{"formula": "HfWTi2Si4", "sg": "Pmm2", "case": "at 3 GPa", "xc": "DFT-HSE06", "computed band gap [eV]": 0.00}
{"formula": "Mg2Ru2O7", "sg": "Fd-3m", "xc": "r2SCAN-L", "electronic DOS in a window of about ±0.4 eV centered on the Fermi energy [states/eV per atom]": 0.678}
{"formula": "Ag₂SmGe₂", "sg": "I4/mmm", "case": "(001) biaxial strain, ε = +2%", "xc": "DFT-PBEsol", "net magnetic moment μ [μ_B/atom]": 1.15}
{"formula": "PtSeO₄", "sg": "Cmcm", "case": "at 7.5 gigapascals", "xc": "optB88-vdW", "remark": "doubtful", "direction-averaged hole mass mh (harmonic mean) [m_0]": 1.813}
{"formula": "Sc4AsTe4", "sg": "C2/m", "xc": "DFT-PBEsol", "volume [Å³ per atom]": 25.2}
{"formula": "Al₂In₃Sb₄As", "sg": "Imm2", "xc": "r2SCAN+D3(BJ)", "computed band gap [eV]": 0.57}
{"formula": "C15H10O2", "sg": "P-1", "case": "at 3 GPa", "xc": "HSE06+D3", "computed minimum direct band gap [eV]": 2.291}
{"formula": "BiCa₂I", "sg": "R-3m", "case": "P2/m-type order, 50% pairs of dissimilar atoms", "xc": "DFT-PBEsol", "volume [Å³ per atom]": 34.4}
{"formula": "AlAu₅NiRu", "sg": "Pmm2", "case": "using the RuNiCu₅Al cell parameters", "xc": "DFT (LDA)", "electronic DOS in a window of about ±0.2 eV centered on the Fermi energy [states/eV per atom]": 0.630}
{"formula": "InPd₃Ag₃Sb", "sg": "Imm2", "case": "(010) biaxial strain, ε = +1.2%", "xc": "DFT-r2SCAN", "volume [Å³ per atom]": 17.8}
{"formula": "UAsTe", "sg": "I4/mmm", "measured": "band gap = 0 eV (UGeTe type, metallic, no gap)", "xc": "DFT-HSE06", "computed band gap [eV]": 0.00}
{"formula": "wurtzite CdS", "case": "(10-10) biaxial strain, ε = -1%", "measured": "unstrained CdS (P63mc): a = 4.136, c = 6.714 Å; unstrained CdS (hexagonal, P63mc): density = 4.826 g/cm³ (single crystal, 298 K)", "xc": "DFT-PBEsol", "c [Å]": 6.654, "crystallographic density Dx [g/cc]": 4.876, "average distance from each atom to its closest neighbor [Å]": 2.518, "shortest bond length from Cd to its first coordination sphere [Å]": 2.518, "first-shell Cd bond distance (max.) [Å]": 2.522, "out-of-plane strain normal to (10-10) [%]": 1.147}
{"formula": "NbTa₃Zr₂N₂", "sg": "P4mm", "xc": "DFT-HSE06", "electronic DOS in a window of about ±0.2 eV centered on the Fermi energy [states/eV per atom]": 0.462}
{"formula": "MgBe₄Te₅", "sg": "I-4m2", "xc": "DFT-r2SCAN", "computed minimum direct band gap [eV]": 2.441}
{"formula": "PbLaCsF₆", "sg": "P321", "case": "P3-type order, 40% pairs of dissimilar atoms", "xc": "CAM-B3LYP", "computed band gap [eV]": 9.33}
{"formula": "BiGd₄SbN₄", "sg": "P4/mmm", "xc": "DFT-HSE06", "electronic DOS in a window of about ±0.2 eV centered on the Fermi energy [states/eV per atom]": 0.324, "spin polarization ratio near the Fermi energy [%]": 53.13, "largest local spin magnetic moment μ_spin [Bohr magnetons]": 6.922}
{"formula": "HfAgBaNaS₄", "sg": "I-4", "xc": "DFT-PBEsol", "static dielectric constant κ": 11.7}
{"formula": "FeTa₄P", "sg": "P4/mcc", "xc": "DFT-PBEsol", "reflectivity R(λ = 589 nm) [%]": 55.78, "refractive index n (λ = 193 nm)": 2.030}
{"formula": "Sn₂Ni₂Au₇Sb", "sg": "P-3m1", "xc": "DFT-PBEsol", "electronic DOS in a window of about ±0.4 eV centered on the Fermi energy [states/eV per atom]": 0.551}
{"formula": "Ba4AlInSn2Sb2", "sg": "Pm", "case": "on the lattice of Ba4AlInSn2As2", "xc": "TASK", "electronic DOS in a window of about ±0.2 eV centered on the Fermi energy [states/eV per atom]": 0.062}
{"formula": "BaNiBr6", "sg": "R-3m", "xc": "DFT-r2SCAN", "crystallographic density Dx [g/cc]": 4.792, "average distance from each atom to its closest neighbor [Å]": 2.525, "cell length a [Å]": 9.999, "c [Å]": 8.109, "mean distance between the Br site and its first-shell neighbors [Å]": 2.412}
{"formula": "FeAs₃O₇", "sg": "C222₁", "xc": "rMS-RPBEl", "remark": "not the ground state", "net magnetic moment μ [μ_B/atom]": 0.10}
{"formula": "ordered Ag₂In₀.₅Ga₂.₅", "sg": "Cm", "xc": "SOGGA", "volume [Å³ per atom]": 18.6}
{"formula": "FeRbF₆", "sg": "R-3", "xc": "RS-DDH", "computed band gap [eV]": 5.22}
{"formula": "Sc₃S₄", "sg": "C2/m", "xc": "vdW-DF2", "electronic DOS in a window of about ±0.2 eV centered on the Fermi energy [states/eV per atom]": 0.328}
{"formula": "PdSrSb₃", "sg": "I4mm", "xc": "DFT-HSE06", "electronic DOS in a window of about ±0.2 eV centered on the Fermi energy [states/eV per atom]": 0.326}
{"formula": "GaCr", "sg": "Pm-3m", "case": "ε_[111] = -1.6%, uniaxial", "xc": "DFT-PBEsol", "electronic DOS in a window of about ±0.4 eV centered on the Fermi energy [states/eV per atom]": 0.938, "largest local spin magnetic moment μ_spin [Bohr magnetons]": 2.567, "E_strain [meV per atom]": 2.359, "uniaxial stress (+ tensile, − compressive) [GPa]": -3.434}
{"formula": "Ag₇Ir", "sg": "Fm-3m", "case": "at 9 gigapascals", "xc": "DFT-HSE06", "electronic DOS in a window of about ±0.2 eV centered on the Fermi energy [states/eV per atom]": 0.310}
{"formula": "SnCo₂Pd₅", "sg": "I4/mmm", "xc": "MS-B86bl", "net magnetic moment μ [μ_B/atom]": 0.62}
{"formula": "NiCoPt", "sg": "P3m1", "xc": "DFT-r2SCAN", "ΔEf [eV per atom]": 0.03}
{"formula": "ordered Mo₀.₅W₀.₅O₃", "sg": "P4mm", "case": "(001) biaxial strain, ε = -2%", "xc": "DFT-r2SCAN", "min. optical phonon freq. at Γ (imag. as negative) [cm⁻¹]": -161.5}
{"formula": "C7H3F2P", "sg": "P21/m", "xc": "rVV10", "electron band mass [m_0]": 2.45}